When bulk Ag2Se (P212121) is measured, the band gap is 0.15 eV.
Q: What does HSE06 hybrid DFT give for the (010) surface of Ag2Se [Pnma] (4.8 Å film)?
A: The calculated lowest direct band-gap energy E_dir is 2.944 eV.